| crystal | symmetry | case | theory | remark | result | experiment |
|---|---|---|---|---|---|---|
| rhombohedral BiAlO3 | R3c | +2.4% uniaxial strain along [0001] | PBEsol | doubtful | maximum distance from O to its first-shell neighbors 1.991 Å | - |
| Na5AuO2S | P4/mmm | -2.4% biaxial strain in the (001) plane | GLLB-SC | - | average electron effective mass 0.63 m_0 | - |
| Ba4PbZr5O15 | P4/mmm | - | MACE-MPA-0 (machine-learned potential) | - | atomic volume 15.3 Å³ per atom | - |
| HfMoO5 | C2 | at 8 GPa | PBE | - | computed VBM–CBM gap 2.02 eV | - |
| LiMoN2 | R3m | - | LDA | - | density of states N(E) averaged over approximately E_F ± 0.2 eV 0.634 states/eV per atom; mean carrier speed at the Fermi energy 2.972 10⁵ m/s | - |
| Mn3Co2O5 | R-3m | - | rigid-ion Morse (force field) | - | atomic volume 10.4 Å³ per atom | - |
| Sn6S5Se | Amm2 | at 1 GPa | PBEsol | - | atomic volume 23.0 Å³ per atom | - |
| HgBr | I4/mmm | +1.6% uniaxial strain along [100], other dimensions held | MACE-MPA-0+D3(BJ) (machine-learned potential) | - | strain energy 0.465 meV atom⁻¹; uniaxial stress (tension positive) 0.284 GPa | - |
| MgSnSSe | R3m | - | PBEsol | - | arithmetic mean of the Voigt and Reuss shear moduli 31.16 GPa; VRH-averaged elastic modulus E 80.32 GPa; elastic stiffness c11 101.3 GPa; elastic stiffness c12 40.86 GPa; elastic stiffness c13 47.19 GPa | - |
| Ta2VNbO10 | Amm2 | at 15 GPa | PBE | - | maximum distance from Ta to its first-shell neighbors 1.992 Å; ΔV/V_0 -14.72 % | - |
| PdIrGe | P63/mmc | - | PW91 | - | atomic volume 15.0 Å³ per atom | - |
| CdHgZn2Te4 | P3m1 | - | Stillinger-Weber (force field) | - | atomic volume 31.0 Å³ per atom | - |
| CdBeSSe | P3m1 | - | MACE-MPA-0 (machine-learned potential) | - | compression modulus 58 GPa | - |
| CaF2-type NiSi2 | - | - | PBEsol | - | atomic volume 13.1 Å³ per atom | volume 13.17 Å³/atom (diffraction) |
| MnSn2 | I4/mcm | +0.5% uniaxial strain along [100] | PBE | - | atomic volume 19.8 Å³ per atom | unstrained MnSn2 (I4/mcm): volume 19.94 Å³/atom (157 K, diffraction) |
| WSSe | - | two-dimensional crystal, -1.2% biaxial strain in its plane | PBE | - | strain energy 4.578 meV atom⁻¹; mean in-plane 2D stress (positive = tensile) -2.054 N/m | - |